Calculated properties

Bi1 O6 Sc2 Ti1 in R32
functional: MACE-MPA-0 (machine-learned potential)
V/N: 12.8 A^3/atom

ordered Sc0.75Ga0.25N in R-3m
functional: DFT (PBEsol)
V/N: 10.7 A^3/atom

Hg1 Li1 Te1 in Pnma
functional: PET-OMat-S (machine-learned potential)
V/N: 25.0 A^3/atom

SiO2 in P6322, +1.5% biaxial strain in the (11-20) plane
functional: CHGNet 0.3.0 (machine-learned potential)
V/N: 16.6 A^3/atom
experiment: unstrained SiO2 (P3221): volume = 12.55 Å³/atom (diffraction)

Hf1 O6 V2 in C222
functional: DFT (PBE)
V/N: 20.7 A^3/atom

K1 Nb1 O3 in Pm
functional: DFT (PBEsol)
V/N: 12.8 A^3/atom
experiment: volume = 13.00 Å³/atom (diffraction)

Fe2 Pd1 Ru1 in P4/mmm, biaxially strained by -1.6% in the (001) plane
functional: DFT (PBE)
remark: doubtful
V/N: 13.5 A^3/atom

Nb3 S1 Te7 W1 in Pm
functional: rev-vdW-DF2
V/N: 25.3 A^3/atom